First-principles data

formula & space group & case & method & theoretical direct gap E$_g$,dir [eV] & measured \\
\hline
h-BN & - & (0001) biaxial strain, ε = +0.75% & GLLB-SC & 6.311 & BN (hexagonal (h-BN), P63/mmc): smallest direct gap 6.45 eV (film, doped, 300 K, photocurrent excitation spectroscopy) \\
Cd$_2$Hg$_2$S$_3$Se & P3m1 & - & HSE06 & 0.644 & - \\
PbTiCa$_2$O$_6$ & P4/mmm & - & TPSS & 1.542 & - \\
orthorhombic NaBF$_4$ & - & applied [010]–[001] shear of +2.4% & LDA & 8.641 & - \\
HfZrBa$_2$O$_6$ & P4/mmm & - & r²SCAN+rVV10 & 3.998 & - \\
GaBN$_2$ & P-62m & under 1 GPa & HSE06@PBE & 3.527 & - \\
orthorhombic PbCl$_2$ & - & - & revPBE & 4.033 & band gap 4.86 eV (orthorhombic, 5 K, from n=1 and n=2 excitons, assumed hydrogenic, exciton series) \\
TiSiO$_4$ & F-43m & - & WC & 4.270 & - \\